Calculated properties

Compound  Symmetry  System  Functional  Result  experimental value
CoSi2  I4/mcm  under 6 GPa  optB88-vdW  atomic volume 11.9 A^3/atom  CoSi2 (Fm-3m) at ambient pressure: volume = 12.87 Å³/atom (diffraction)
PbSe2  I4/mcm  -  DFT-r2SCAN  a-axis length 6.478 Å; lattice parameter c 7.801 Å; theoretical density 7.409 g/cm3; avg. NN distance r_NN 2.653 Å  a = 6.427, c = 7.703 Å (powder X-ray diffraction)